Simulation summary

Task: estimate the DFT-r2SCAN result for dihafnium nitride (Hf2N) in R-3m, no. 166.
Answer: atomic volume 15.5 Å³ per atom

When YC2 (I4/mmm) is measured, the volume is 13.95 Å³/atom (diffraction).
Task: estimate the r²SCAN+rVV10 result for CaC2-type yttrium dicarbide.
Answer: atomic volume 13.8 Å³ per atom

Q: What does DFT-HSE06 give for Na12Nb4O17 in Cm, no. 8?
A: The atomic volume is 12.3 Å³ per atom.

Q: What does r²SCAN+U give for Mg4Fe8S7O32SeF8 in P1, no. 1?
A: The atomic volume is 12.2 Å³ per atom.

Q: What does DFT-HSE06 give for TiMg7O9 in I4/mcm, no. 140?
A: The atomic volume is 9.8 Å³ per atom.

Task: estimate the r²SCANh result for PbY5Al12N18 in Pm (no spin).
Answer: atomic volume 12.4 Å³ per atom

Measurements on V3S (I-42m) find a volume of 12.86 Å³/atom (diffraction).
Task: estimate the DFT-r2SCAN result for beta-V3S.
Answer: atomic volume 12.4 Å³ per atom

Q: What does r²SCAN+rVV10 give for TaNaSeS in P63mc, no. 186?
A: The atomic volume is 18.6 Å³ per atom.

Experimentally, MgH2 (P42/mnm) has a volume of 10.27 Å³/atom (diffraction).
Task: estimate the DFT-r2SCAN result for MgH2 in Fm-3m.
Answer: atomic volume 8.8 Å³ per atom

Q: What does DFT-r2SCAN give for HfCoAs in F-43m?
A: The atomic volume is 16.0 Å³ per atom.

Q: What does HSEsol give for GeSi6 in C2, no. 5?
A: The atomic volume is 20.4 Å³ per atom.

Q: What does DFT-r2SCAN give for Pd2Ir3Os2 in R-3m, no. 166?
A: The atomic volume is 14.3 Å³ per atom.

Q: What does DFT-PBEsol give for CuTb8Ag8Rb15Cl48 in Fmm2, no. 42?
A: The atomic volume is 29.2 Å³ per atom.

Task: estimate the r²SCAN+rVV10 result for Be4As2O in R-3, no. 148.
Answer: atomic volume 14.8 Å³ per atom

Task: estimate the DFT-r2SCAN result for Nb2SrO4 in Pmm2, no. 25.
Answer: atomic volume 13.4 Å³ per atom

Q: What does DFT-HSE06 give for IrPtNi2O8 in Cmm2, no. 35?
A: The atomic volume is 9.8 Å³ per atom.

Q: What does DFT-r2SCAN give for AlCr2B2 in Cmmm, no. 65?
A: The atomic volume is 9.4 Å³ per atom.

Task: estimate the rev-vdW-DF2 result for RhPt2PdSe4I2F2 in Pm, no. 6.
Answer: atomic volume 22.5 Å³ per atom

Q: What does DFT-r2SCAN give for SnSb2O6Te in C2/m, no. 12?
A: The atomic volume is 17.9 Å³ per atom.

Task: estimate the r²SCAN+rVV10 result for SrLa2Ga5 in R-3m.
Answer: atomic volume 26.1 Å³ per atom

Task: estimate the r²SCAN+rVV10 result for Pt4Br5F11 in P1, no. 1.
Answer: atomic volume 17.6 Å³ per atom

Task: estimate the DFT-r2SCAN result for Zn2Ni20MoB6 in Imm2, no. 44.
Answer: atomic volume 9.8 Å³ per atom

Task: estimate the DFT-HSE06 result for ZrHf2O6 in P42/mnm, no. 136.
Answer: atomic volume 12.6 Å³ per atom

Q: What does DFT-r2SCAN give for ZrHf3C3N in R3m, no. 160?
A: The atomic volume is 12.4 Å³ per atom.

Q: What does DFT-r2SCAN give for V8Sn2GdSbO28 in P-1, no. 2?
A: The atomic volume is 17.4 Å³ per atom.

Q: What does r²SCAN+rVV10 give for Zn3SbTe2 in Cc?
A: The atomic volume is 27.8 Å³ per atom.

Task: estimate the DFT-r2SCAN result for Nb5Cr7O24 in Cmm2, no. 35.
Answer: atomic volume 10.6 Å³ per atom

Task: estimate the r²SCAN+rVV10 result for BaGe2Se5 in Fd-3m.
Answer: atomic volume 29.9 Å³ per atom

Q: What does DFT-r2SCAN give for AgNdOS in P4/nmm, no. 129?
A: The atomic volume is 18.2 Å³ per atom.

Q: What does DFT-r2SCAN give for MoNb4Si3 in I4/mcm, no. 140?
A: The atomic volume is 15.6 Å³ per atom.

In experiments on Mg3(BO3)2 (Pnnm), the volume is 9.29 Å³/atom (diffraction).
Q: What does DFT-HSE06 give for trimagnesium diborate (Mg3(BO3)2) in R-3, no. 148?
A: The atomic volume is 9.2 Å³ per atom.

Task: estimate the r²SCAN+rVV10 result for Ti14SnV8CH3Se42 in R3.
Answer: atomic volume 22.8 Å³ per atom